Computed values

hybrid DFT (HSE06) gives orthorhombic titanyl sulfate (space group Pnma, orthorhombic) a heat of formation of -2.1 eV per atom. Measurements on TiO(SO4) (phase not stated) find a formation enthalpy of -1637 kJ/mol (298 K).

DFT (r2SCAN) gives Li2CaLuMgGaN4 (space group P21/m) an average volume per atom of 12 Å³/atom.

DFT (r2SCAN) gives monoclinic Ac2TiO5 (space group P21/c, monoclinic) a theoretical density of 7.14 g/cm³, an E_hull (compound itself excluded from the hull) of 12 meV atom⁻¹ and an E_coh of 6.88 eV per atom.

r2SCANh gives monoclinic Ca7SnNb8F48 (space group Cm, monoclinic) (remark: the magnetic order is undecided) a largest atom-resolved magnetic moment of 0.49 μ_B, a μ_0M_s of 0.08 T and an energy of the lowest non-ferromagnetic order relative to the ferromagnetic state of 0.0 meV per magnetic atom.

DFT (r2SCAN) gives orthorhombic CeB (space group Cmcm, orthorhombic) a magnetic moment of 0.0 μB per atom.

DFT (r2SCAN) gives a (102)-oriented tetragonal BeGaSiBN4 surface (space group I-4, tetragonal) an E_surf of 2.4 J/m^2.

r2SCAN+rVV10 predicts that trigonal NaSc28As24Te8 (space group P-3m1, trigonal) has a magnetic moment of 0.0 μB per atom.

rev-vdW-DF2 predicts that L-antimony(III) oxyfluoride (space group Pnma, orthorhombic) has a heat of formation of -1.8 eV per atom.

hybrid DFT (HSE06) gives orthorhombic TiB3O6 (space group Pnma, orthorhombic) a computed Eg (direct) of 3.02 eV.

r2SCAN+rVV10 gives RbK2BiSe3 (space group P213) a computed Eg (direct) of 2.50 eV.

DFT (r2SCAN) gives triclinic Gd10Lu3Sc3O24 (space group P-1, triclinic) a shear modulus μ of 63 GPa and a Young's modulus E of 165 GPa.

r2SCAN+rVV10 gives antifluorite lithium telluride an average volume per atom of 23 Å³/atom. Experimentally, it has a volume of 22.93 Å³/atom (diffraction).